{"compound": "BiSbSeTe2", "system": "Si at the Sb position in a sheet, site fraction 1/4", "method": "LAK", "max. atomic spin moment m_s [Bohr magnetons]": 0.183}
{"compound": "MgMnO2", "space_group": "C2/m, no. 12", "system": "Cr at the Mn position, site fraction 1/8", "method": "r2SCAN meta-GGA", "max. atomic spin moment m_s [Bohr magnetons]": 4.475}
{"compound": "tetragonal FeTe", "system": "two-dimensional structure, 1-layer", "method": "PBE+D2", "max. atomic spin moment m_s [Bohr magnetons]": 2.167}
{"compound": "MnZnSe2(11-20) surface", "space_group": "P3m1, no. 156", "system": "8.1-Å-thick slab", "method": "DFT-LDA", "max. atomic spin moment m_s [Bohr magnetons]": 4.762}
{"compound": "CoTa2O6(0 0 1) surface", "space_group": "P42/mnm, no. 136", "system": "9.0-Å-thick slab", "method": "r2SCAN meta-GGA", "max. atomic spin moment m_s [Bohr magnetons]": 2.656}
{"compound": "CrFeO3", "space_group": "R-3, no. 148", "system": "neutral Cr vacancy, calculated in a cell of 40 atoms", "method": "DFT (PBEsol)", "max. atomic spin moment m_s [Bohr magnetons]": 3.457}
{"compound": "Ge3Si3N8", "space_group": "Pm, no. 6", "system": "neutral Ge vacancy (site 2 of 3), calculated in a cell of 28 atoms", "method": "DFT (PBEsol)", "remark": "doubtful: differences from other cells or methods may come from unequal k-meshes, smearings or other settings", "max. atomic spin moment m_s [Bohr magnetons]": 0.370}
{"compound": "tetragonal rutile VO2(1 0 0) surface", "system": "11.3-Å-thick slab", "method": "r2SCAN+rVV10", "remark": "doubtful: differences from other cells or methods may come from unequal k-meshes, smearings or other settings", "max. atomic spin moment m_s [Bohr magnetons]": 1.059}
{"compound": "CuAlCr4S8", "space_group": "I-4m2, no. 119", "measured": "CuAlCr4S8 (orthorhombic distorted breathing pyrochlore, Imm2): ordered moment = 2.2 μB (for Cr, 2 K, powder neutron diffraction)", "method": "DFT-LDA", "remark": "doubtful: the moment doesn't fit the electron count, so bands are partly filled on this k-mesh", "max. atomic spin moment m_s [Bohr magnetons]": 2.842}
{"compound": "HgS", "space_group": "P63mc, no. 186", "system": "neutral Hg vacancy (site 3 of 3), calculated in a cell of 36 atoms", "method": "PBE+D4", "max. atomic spin moment m_s [Bohr magnetons]": 0.000}
{"compound": "ScInSi2O7", "space_group": "C2, no. 5", "system": "Sn at the In position, site fraction 1/4", "method": "r2SCAN meta-GGA", "remark": "doubtful", "max. atomic spin moment m_s [Bohr magnetons]": 0.170}
{"compound": "CdCl2-type NiI2", "system": "two-dimensional structure, 1-layer", "method": "DFT (PBEsol)", "remark": "not the ground state", "max. atomic spin moment m_s [Bohr magnetons]": 1.257}